Simulation summary

Task: estimate the SCAN result for Cu4KO3 (P4/mmm).
Answer: average volume per atom 13.3 Å³/atom

Task: estimate the r2SCAN result for TiNb2TaC4 (P2/m) (+0.8% biaxial strain in the (010) plane).
Answer: average volume per atom 11.1 Å³/atom

Task: estimate the PBE result for Cd4SeTe3 (I-42m).
Answer: average volume per atom 34.7 Å³/atom

Task: estimate the MACE-MPA-0 (machine-learned potential) result for LiGeNO (Pca2_1).
Answer: average volume per atom 11.4 Å³/atom

Task: estimate the PBE+D3(BJ) result for MoTiS2Se2 (P3m1).
Answer: average volume per atom 19.0 Å³/atom

Task: estimate the PBEsol result for Zn4As2S (P3m1).
Answer: average volume per atom 22.6 Å³/atom

Q: What does PBE give for Ga4Al2P3As3 (P-4m2)?
A: The average volume per atom is 22.2 Å³/atom.

Q: What does RPBE give for Au (Fm-3m)?
A: The average volume per atom is 18.5 Å³/atom.
Experimentally, it has a volume of 16.96 Å³/atom (diffraction).

Q: What does PBEsol give for ReWO6 (P4/mmm)?
A: The average volume per atom is 13.5 Å³/atom.

Q: What does r2SCAN give for In2GeSiO7 (Cm)?
A: The average volume per atom is 12.5 Å³/atom.

Q: What does r2SCAN give for Ir2RuSi6 (P-3m1)?
A: The average volume per atom is 15.2 Å³/atom.

Task: estimate the WC result for BAl2N3 (P3m1) (at 6 GPa).
Answer: average volume per atom 8.8 Å³/atom